Crystal & Space group & Case & expt. & Theory & Remark & Result \\
\hline
NbPt$_{4}$Se$_{8}$Te$_{2}$ & P3m1, no. 156 & - & - & HSE06+D3(BJ) & - & density of states within about 0.4 eV of the Fermi energy 0.228 states/eV per atom \\
ZrNbSe$_{3}$Te & Pm, no. 6 & (001) in-plane biaxial strain of -3% & - & r2SCAN+rVV10 & - & density of states within about 0.4 eV of the Fermi energy 0.459 states/eV per atom; strain energy E$_{s}$ 20.39 meV per atom; avg. in-plane stress (+ = tension) -4.609 GPa \\
Pd8Sn3 & C2/m & +4.5% uniaxial strain along [100] & - & WC & doubtful: the average over energy may be far from the value at the Fermi level itself, and can even change the other way & density of states within about 0.4 eV of the Fermi energy 0.472 states/eV per atom \\
Ag$_{3}$SiTe$_{4}$ & Pmn2$_{1}$, no. 31 & - & - & PBEsol & - & density of states within about 0.4 eV of the Fermi energy 0.488 states/eV per atom \\
Mn$_{2}$IrO$_{4}$ & Cmmm, no. 65 & - & - & LDA & - & density of states within about 0.4 eV of the Fermi energy 0.326 states/eV per atom; near-E$_{F}$ spin polarization 58.49 %; maximum spin magnetic moment on a single atom 4.007 μB \\
NbMoTi$_{2}$O$_{8}$ & C222, no. 21 & (001) in-plane biaxial strain of -4.5% & - & MS2 & doubtful: the average over energy may be far from the value at the Fermi level itself, and can even change the other way & density of states within about 0.4 eV of the Fermi energy 0.228 states/eV per atom \\
AuPbAs & P2$_{1}$3, no. 198 & - & - & r2SCAN+SOC & - & density of states within about 0.4 eV of the Fermi energy 0.416 states/eV per atom \\
Zr$_{3}$Bi$_{2}$Sb & Cmcm, no. 63 & - & - & WC & - & density of states within about 0.4 eV of the Fermi energy 0.644 states/eV per atom \\
Sr3Ag2Zn2P4 & P-3m1 & +2.4% biaxial strain in the (10-10) plane & - & vdW-DF-cx & - & density of states within about 0.4 eV of the Fermi energy 0.084 states/eV per atom \\
Sc$_{5}$HfN$_{6}$ & C2/m, no. 12 & - & - & PBEsol & - & density of states within about 0.4 eV of the Fermi energy 0.121 states/eV per atom \\
VAu$_{4}$ & I4/m, no. 87 & 120° spin spiral & VAu4 (I4/m): ordered moment 1 μB (for V, pulsed-field magnetization) & LDA & - & density of states within about 0.4 eV of the Fermi energy 0.788 states/eV per atom; maximum spin magnetic moment on a single atom 1.708 μB; relative energy (FM start = 0) -10.85 meV per V atom \\
Rh2CoBi & I4/mmm & spins 120° spiral & - & PBEsol & - & density of states within about 0.4 eV of the Fermi energy 1.026 states/eV per atom; maximum spin magnetic moment on a single atom 1.632 μB; total energy relative to the calculation initialised with parallel magnetic moments 75.23 meV per Co atom \\